At the r2SCAN level, Pd₂Pt₃Ga(001) in C2/m, No. 12 shows a work function Φ of 5.60 eV. According to HSE06+D3, CdCl2 in P4/nmm has a calculated energy gap of 3.16 eV. In experiments on CdCl2 (phase not stated), the band gap is 6.7 eV (35 K, approximate, onset of interband transition above exciton peak, reflectance). According to r2SCAN+rVV10, CsRu4As3 in P4/mmm has a heat of formation of -0.23 eV per atom. At the r2SCAN level, Ba₃Ca₃IrPt₂ in P6̄2m, No. 189 shows a calculated energy gap of 0.00 eV. According to r2SCAN+rVV10, lead hydroxide in P3̄m1, No. 164 has a net magnetization of 0.00 μB/atom. According to RPBE, PaAu₂Sn(110) in Fm3̄m, No. 225 has a RPBE activation energy for H₂ dissociation from the gas phase of 0.37 eV, a RPBE energy barrier for H₂ dissociation from the molecularly adsorbed state of 0.47 eV, a RPBE transition-state energy for H₂ dissociation of 0.37 eV, a RPBE E_ads(H₂, molecular) of -0.10 eV and a dissociative chemisorption energy of H₂ with fragments on neighbouring sites at the RPBE level of 0.21 eV. According to r2SCAN, NpGe₃ in P4/mmm, No. 123 has a volume per atom of 19.4 Å^3/atom. At the HSE06 level, enargite-type copper selenophosphate shows a calculated minimum direct band gap of 1.07 eV. In the lab, it shows a band gap of 1.35 eV (optical band gap). At the PBE level, LaAl₂Ge₂(112̄0) in P3̄m1, No. 164 shows a work function Φ of 3.70 eV. At the r2SCAN level, Li2Pd in P6/mmm shows a net magnetization of 0.00 μB/atom. According to r2SCAN+rVV10, Mn₂SCl₂ in P3̄m1, No. 164 has a ρ of 3.48 g cm⁻³, a formation energy ΔEcp relative to the most competing phases of 10 meV/atom and a cohesive energy of 3.96 eV per atom. According to r2SCAN, Hf3NbC2N2 in R-3m has a volume per atom of 11.8 Å^3/atom. At the PBE level, ordered Ba₀.₂₅Ca₀.₇₅Au in P4/mmm, No. 123 shows a ρ of 8.36 g cm⁻³, a formation energy ΔEcp relative to the most competing phases of 41 meV/atom, a cohesive energy of 3.23 eV per atom and a N(EF) of 0.66 per eV per atom. According to PBE, Ba2PdPt in Fm-3m has a volume per atom of 28.9 Å^3/atom. At the r2SCANh level, K2NiF4-type Rb2ZnF4 in I4/mmm shows a volume per atom of 16.6 Å^3/atom. According to r2SCAN, CdPbAs4P10 in Pnma has a ρ of 3.98 g cm⁻³, a formation energy ΔEcp relative to the most competing phases of 20 meV/atom and a cohesive energy of 3.14 eV per atom.